Computed values

compound	space group	case	functional	remark	volume [Å³ per atom]	experiment
ZnAl2Se4	R-3m	+3% biaxial strain in the (0001) plane	MACE-MPA-0+D3(BJ) (machine-learned potential)	-	24	unstrained ZnAl2Se4 (I-4): volume = 23.58 Å³/atom (diffraction)
PtPdNi3	No. 44	-	MACE-MPA-0 (machine-learned potential)	-	13	-
Na2MnF6	No. 162	ferromagnetic (10-10) planes stacked antiferromagnetically	r2SCANh	-	12	-
Ag2HfTeO6	No. 146	-	GGA-PBEsol	-	14	-
KCd4Bi3	No. 123	-	r²SCAN	-	33	-
Fe6PtPdIr2	P4mm	-	HSE	not the ground state; doubtful: it relaxed to a cell whose proportions differ from the given one's by over 8%	14	-
La2Sb2O4I3Br	I4mm	-	rev-vdW-DF2	-	24	-
BaFeS2O8	No. 164	+0.75% [0001] uniaxial strain	r²SCAN	-	15	-
Sr3Pb5O8	No. 107	-	SevenNet-l3i5 (machine-learned potential)	-	20	-
GaAsO3	R3m	-	r2SCAN+D3(BJ)	-	12	-
Rb2CdSi	Cmcm	-	r²SCAN	-	37	-
ordered Sn0.5Ge0.5S0.25Se0.75	No. 139	4 GPa	DFT-LDA	-	22	-
YSc2Pd3	P4/mmm	-1.6% biaxial strain in the (001) plane	GGA-PBEsol	-	18	-
Hf2CN	C2/m	-	GGA-PBEsol	-	12	-
BaSb5O8	No. 83	-	GGA-PBEsol	-	17	-
Cs2InBiI6	No. 225	-1.5% (111) biaxial strain	GGA-PBEsol	-	47	-
strontium cobalt tungstate	No. 225	+0.8% (001) biaxial strain	PET-OMat-S (machine-learned potential)	-	13	unstrained Sr2CoWO6 (P21/c): volume = 12.39 Å³/atom (diffraction)
LaPdPb	No. 187	-	GGA-PBEsol	-	25	-
Ta2Se3	No. 11	-1.5% (100) biaxial strain	HSE	-	20	-
RhTeBr	No. 156	-	rev-vdW-DF2	-	25	-
ordered Mg0.25Hg0.75S	No. 160	-	DFT-LDA	-	24	-
Co6CdHg2Si3	No. 65	-	r²SCAN	-	13	-
BaGe6	No. 63	-	PET-OMAD-S (machine-learned potential)	-	24	volume = 22.73 Å³/atom (293 K, diffraction)
C20H8N2S4	P21	at 3 GPa	PET-OMAD-S+D3(BJ) (machine-learned potential)	-	10	C20H8N2S4 (P21) at ambient pressure: volume = 12.16 Å³/atom (298 K, diffraction)